Computed values

compound & symmetry & functional & remark & result & experiment \\
\hline
GeI4 & I-43m & HSE06 & - & theoretical least direct gap 1.96 eV & - \\
Cs$_{4}$BSe$_{2}$I$_{3}$ & C2/m & HSE06 & - & theoretical least direct gap 4.37 eV & - \\
Rb2Pt3Se4 & P6/mmm & HSEsol & - & theoretical least direct gap 2.60 eV; density 3.75 g/cm³; energy above competing phases 35 meV/atom & - \\
CuV$_{2}$O$_{6}$ & Pm & r2SCAN+U & - & theoretical least direct gap 0.91 eV & - \\
Rb2Sr(O2)2 & I-42d & HSE06 & - & theoretical least direct gap 4.26 eV & - \\
RbAgNiF$_{6}$ & F$\bar{4}$3m & r2SCAN+U & - & theoretical least direct gap 0.97 eV & - \\
Na$_{3}$P$_{11}$ & Pbcn & HSE06 & - & theoretical least direct gap 2.65 eV; density 2.07 g/cm³; energy above competing phases -5 meV/atom & - \\
BaCdHf$_{2}$Se$_{6}$ & P$\bar{3}$1m & HSE06 & - & theoretical least direct gap 2.13 eV & - \\
TlLaSe4 & P4/nbm & HSE06 & - & theoretical least direct gap 2.06 eV & - \\
CsC$_{2}$N$_{3}$ & Imm2 & HSE06 & - & theoretical least direct gap 5.55 eV & - \\
Ag$_{2}$MnF$_{6}$ & P$\bar{3}$m1 & PBE & - & theoretical least direct gap 2.15 eV & - \\
monoclinic ScOF & - & HSE06 & - & theoretical least direct gap 6.53 eV & - \\
MgAlO(PO$_{4}$) & C2/c & r2SCAN & - & theoretical least direct gap 6.45 eV & - \\
Li2GeN2 & P-3m1 & HSE06 & - & theoretical least direct gap 4.20 eV; density 4.51 g/cm³ & - \\
Ba$_{2}$La$_{2}$Cu$_{2}$HgSiO$_{10}$ & Fmm2 & HSE06 & - & theoretical least direct gap 2.80 eV & - \\
CaCuP & P6$_{3}$/mmc & HSE06 & - & theoretical least direct gap 1.38 eV & - \\
Tb$_{2}$Se$_{2}$S & Immm & HSE06 & 4f levels left out & theoretical least direct gap 2.27 eV & - \\
MgZn$_{2}$P$_{2}$ & Ibca & r2SCAN & - & theoretical least direct gap 1.22 eV & - \\
MgNiO$_{2}$ & P4/mmm & HSE06+D3 & - & theoretical least direct gap 5.08 eV; density 5.38 g/cm³ & - \\
BaPb$_{2}$TeO$_{6}$ & R3 & r2SCANh & - & theoretical least direct gap 3.94 eV; density 8.09 g/cm³; energy above competing phases 21 meV/atom & - \\
Ba$_{2}$HfSe$_{4}$ & I4/mmm & HSE06 & - & theoretical least direct gap 1.39 eV & - \\
BaCaTc$_{2}$O$_{6}$ & R32 & HSE06 & - & theoretical least direct gap 2.77 eV; density 6.29 g/cm³; energy above competing phases 56 meV/atom & - \\
Cs$_{3}$SbS$_{2}$F$_{4}$ & P1 & r2SCAN+rVV10 & - & theoretical least direct gap 1.78 eV & - \\
ThOS & P4/nmm & HSE06 & - & theoretical least direct gap 2.00 eV & optical gap = 2.22 eV (at an unstated temperature, by optical absorption, on a single crystal) \\